{"formula": "CoSc2O4", "sg": "Fd-3m", "xc": "r2SCAN+U+rVV10", "K_0 [GPa]": 168}
{"formula": "ZnAl4", "sg": "R-3m", "xc": "r²SCAN", "enthalpy of formation [eV/atom]": 0.02}
{"formula": "MnSn2", "sg": "I4/mcm", "xc": "r²SCAN", "V/N [Å^3/atom]": 21.2, "experiment": "volume 19.94 Å³/atom (157 K, diffraction)"}
{"formula": "LiH2AsO4", "sg": "C2/c", "xc": "r2SCAN+D4", "enthalpy of formation [eV/atom]": -1.50}
{"formula": "Co2TeO6", "sg": "R-3", "xc": "r2SCAN+U+rVV10", "shear modulus μ [GPa]": 57, "Young's modulus E [GPa]": 139}
{"formula": "Cs2Lu4MgTe8", "sg": "Pmma", "xc": "HSE06", "calculated minimum direct band gap [eV]": 1.68, "calculated band-gap energy (incl. SOC) [eV]": 1.37}
{"formula": "epsilon-TiO", "xc": "r²SCAN", "K_0 [GPa]": 234}
{"formula": "SrTi3O7", "sg": "Cm", "xc": "HSE06", "calculated minimum direct band gap [eV]": 3.93, "calculated band-gap energy (incl. SOC) [eV]": 3.74}
{"formula": "m-TaS3", "xc": "r2SCAN+rVV10", "theoretical density [g/cm^3]": 6.14, "energy relative to the most stable decomposition products [meV atom⁻¹]": -58, "atomisation energy per atom [eV/atom]": 5.36, "density of states at the Fermi level [per eV per atom]": 0.10, "experiment": "density 6.2 g/cm³ (monoclinic, X-ray diffraction)"}
{"formula": "FeBe2", "sg": "Fd-3m", "xc": "r²SCAN", "maximum on-site magnetic moment [Bohr magnetons]": 2.45, "spontaneous magnetization [T]": 0.98, "absolute DOS spin polarization at E_F [%]": 36, "E(lowest non-FM order) − E(FM) [meV per magnetic atom]": 109, "experiment": "FeBe2 (P63/mmc): saturation moment per atom 0.65 μB (magnetization)"}
{"formula": "Li2CdSiSe4", "sg": "P-421m", "case": "Ag-for-Cd substitution (AgCd)", "xc": "the study of a defect (r2SCAN, against HSE06's band edges, with one trapped carrier's self-interaction removed)", "defect formation energy E_f (E_F at midgap, most favorable chemical potentials) [eV]": -0.16}
{"formula": "Ca4Sc7HfZr4AsS23", "sg": "P1", "xc": "DD-r2SCANH with spin-orbit coupling", "minimum direct energy gap less the fundamental gap with the dielectric-dependent hybrid DD-r²SCANH [eV]": 0.05}
{"formula": "NaLi5Ga7AlSb2Te12", "sg": "P1", "xc": "r²SCAN", "enthalpy of formation [eV/atom]": -0.66}
{"formula": "CoTi7N8(100) surface", "sg": "Fm-3m", "xc": "r²SCAN", "r²SCAN adsorption energy E_ads of molecularly adsorbed H2 [eV]": -0.07}
{"formula": "ThHf2O6(311) surface", "sg": "Pbcn", "case": "against: GaN", "xc": "HSE06, as a correction to r2SCAN", "ionization energy I from DFT-HSE06 [eV]": 7.84, "electron affinity χ calculated with HSE06 [eV]": 1.28}
{"formula": "Sr2Ca2Be3(SO4)F12", "sg": "P-4", "xc": "r2SCAN+rVV10", "V/N [Å^3/atom]": 11.5}
{"formula": "hafnon (HfSiO4)", "xc": "PBEsol, with faces that a learned potential relaxed and DFT didn't", "energy of formation of a 5 nm nanocrystal based on surface slabs optimised with an ML potential instead of DFT [eV/atom]": -3.100}
{"formula": "GdAg8Hg15CdGa7S32", "sg": "P1", "xc": "r²SCAN", "remark": "the magnetic order is undecided", "total magnetic moment per atom [Bohr magnetons per atom]": 0.11}
{"formula": "ThSiC2", "sg": "P21/c", "xc": "HSE06", "calculated minimum direct band gap [eV]": 1.93, "calculated band-gap energy (incl. SOC) [eV]": 1.64}
{"formula": "SrB12O19", "sg": "Pmn21", "xc": "r²SCAN", "total magnetic moment per atom [Bohr magnetons per atom]": 0.00}
{"formula": "CaGeSCl", "sg": "P-3m1", "xc": "r²SCAN", "shear modulus μ [GPa]": 12, "Young's modulus E [GPa]": 30}
{"formula": "BaSiF6", "sg": "R-3m", "xc": "DD-r2SCANH with spin-orbit coupling", "calculated band gap [eV]": 13.90}
{"formula": "K7Na", "sg": "Fm-3m", "xc": "r²SCAN", "V/N [Å^3/atom]": 71.2}
{"formula": "FeCo2Ni2", "sg": "P-4m2", "xc": "r²SCAN", "V/N [Å^3/atom]": 10.9}
{"formula": "WAl12", "sg": "Im-3", "xc": "r²SCAN", "K_0 [GPa]": 96}
{"formula": "LaW6N9", "sg": "P-62m", "xc": "r²SCAN", "enthalpy of formation [eV/atom]": -0.79}
{"formula": "Sc2S3", "sg": "C2/m", "xc": "r2SCAN+D4", "K_0 [GPa]": 42}
{"formula": "YIr3", "sg": "Pbcm", "xc": "r²SCAN", "theoretical density [g/cm^3]": 15.79, "energy relative to the most stable decomposition products [meV atom⁻¹]": -3, "atomisation energy per atom [eV/atom]": 7.01, "density of states at the Fermi level [per eV per atom]": 0.76}
{"formula": "Ir5Ge3", "sg": "Pbam", "xc": "r²SCAN", "enthalpy of formation [eV/atom]": -0.10}
{"formula": "Ba2B2O5", "sg": "P-1", "xc": "r²SCAN", "theoretical density [g/cm^3]": 4.40, "energy relative to the most stable decomposition products [meV atom⁻¹]": 9, "atomisation energy per atom [eV/atom]": 6.38}
{"formula": "PdCu3As", "sg": "P4/nmm", "xc": "r²SCAN", "enthalpy of formation [eV/atom]": -0.08}
{"formula": "Hg3ZnS4", "sg": "P-43m", "xc": "r2SCAN+rVV10", "K_0 [GPa]": 66}